Simulation summary

crystal & space group & case & functional & remark & result & observed \\
\hline
tetragonal Rb$_{2}$TeCl$_{4}$Br$_{2}$ & No. 139 & - & PBEsol & - & calculated E$_{g}$^dir 2.469 eV & - \\
tetragonal NbF$_{5}$ & No. 85 & under an applied pressure of 6 GPa & HSE06+D3 & - & calculated E$_{g}$^dir 7.066 eV & - \\
C2N2Te3 & Pnma & at 2 GPa & GW (G0W0 from r²SCAN) & - & calculated E$_{g}$^dir 2.753 eV & - \\
tetragonal ZnInAgGeTe$_{4}$ & No. 82 & - & r²SCAN & - & calculated E$_{g}$^dir 1.426 eV & - \\
triclinic C$_{6}$H$_{5}$BrN$_{2}$ & No. 2 & under an applied pressure of 1 GPa & HISS+SOC & - & calculated E$_{g}$^dir 3.445 eV & - \\
β-tridymite SiO$_{2}$ & - & shear strain of +2.25% between the [11$\bar{2}$0] and [0001] directions & WC & - & calculated E$_{g}$^dir 5.646 eV & unstrained SiO2 (P42/mnm): optical gap = 8.75 eV (single crystal, 290 K, optical absorption threshold) \\
M-type TaLuO$_{4}$ & - & (001)-plane biaxial strain: +1% & HSEsol & - & calculated E$_{g}$^dir 5.801 eV & - \\
CsCl-type BaO & Pm-3m & - & r²SCAN & doubtful & calculated E$_{g}$^dir 2.275 eV & BaO (NaCl type, Fm-3m): smallest direct gap = 3.98 eV (single crystal, 2 K, direct gap at X point) \\
imiterite (HgAg$_{2}$S$_{2}$) & - & - & r²SCAN & - & calculated E$_{g}$^dir 0.850 eV & - \\
orthorhombic Zn$_{4}$SSe$_{3}$ & No. 38 & - & HSE06 & - & calculated E$_{g}$^dir 2.528 eV & - \\
monoclinic In$_{4}$Sb$_{2}$Se$_{9}$ & No. 8 & - & M05-2X & - & calculated E$_{g}$^dir 3.115 eV & - \\
rhombohedral COSe & No. 160 & under an applied pressure of 4 GPa & HISS & - & calculated E$_{g}$^dir 5.134 eV; hole eff. mass (directional harmonic avg.) 1.435 m_e & - \\
orthorhombic YGeNO$_{2}$ & No. 74 & - & TM & - & calculated E$_{g}$^dir 1.787 eV & - \\
C3H5Cl5NNb & Pna21 & - & HISS & - & calculated E$_{g}$^dir 4.138 eV & - \\
tetragonal Ir$_{5}$Ta$_{4}$As$_{5}$ & No. 82 & - & mBJ & - & calculated E$_{g}$^dir 1.062 eV & - \\
tetragonal MgCd$_{4}$Se$_{5}$ & No. 82 & - & mBJ & - & calculated E$_{g}$^dir 2.258 eV & - \\